{"compound": "ScVMoO7", "space_group": "P-1, no. 2", "method": "r²SCAN+rVV10", "volume per atom [Å^3/atom]": 15.1}
{"compound": "La3Au5Si2", "space_group": "C2/m, no. 12", "system": "non-spin-polarized", "method": "r²SCAN", "density ρ [g/cm³]": 10.44, "cohesive energy Ec [eV/atom]": 4.65, "density of states at the Fermi energy [per eV per atom]": 0.661}
{"compound": "Sr2GeO3", "space_group": "Pnma, no. 62", "method": "r²SCAN", "ΔE vs. competing phases [meV atom⁻¹]": 29}
{"compound": "Sr4CoFeGa2As2O6", "space_group": "P-4m2, no. 115", "method": "r²SCAN", "net magnetic moment μ [μB/atom]": 0.00}
{"compound": "Re3OsN", "space_group": "P63mc, no. 186", "method": "r²SCAN", "K0 [GPa]": 413}
{"compound": "Ta3W (111)", "space_group": "P4/mmm, no. 123", "method": "r²SCAN", "specific surface energy [J/m^2]": 2.97}
{"compound": "YMo2N3", "space_group": "P-62m, no. 189", "method": "r²SCAN", "density ρ [g/cm³]": 7.29, "ΔE vs. competing phases [meV atom⁻¹]": 52, "cohesive energy Ec [eV/atom]": 5.96, "density of states at the Fermi energy [per eV per atom]": 0.14}
{"compound": "YAlO3", "space_group": "Imma", "method": "r²SCAN", "net magnetic moment μ [μB/atom]": 0.00}
{"compound": "Cr5B", "space_group": "I4/mmm, no. 139", "method": "r²SCAN", "maximum local moment m_max [μ_B]": 2.33, "saturation magnetisation μ_0M_s [T]": 0.00, "abs((N_↑ − N_↓)/(N_↑ + N_↓)) at EF [%]": 0.00}
{"compound": "LuZn11", "space_group": "Pm-3m", "method": "r²SCAN, at 300 K with vibrations", "vibrationally corrected r²SCAN volume at 300 K [Å^3/atom]": 15.51}
{"compound": "Sc3HfH8", "space_group": "R-3m, no. 166", "method": "r²SCAN", "volume per atom [Å^3/atom]": 8.9}
{"compound": "In(OH)3", "space_group": "R-3, no. 148", "lab value": "In(OH)3 (cubic, Im-3): band gap 4.99 eV (powder, UV-vis diffuse reflectance)", "method": "HSE06", "calculated band gap [eV]": 4.68}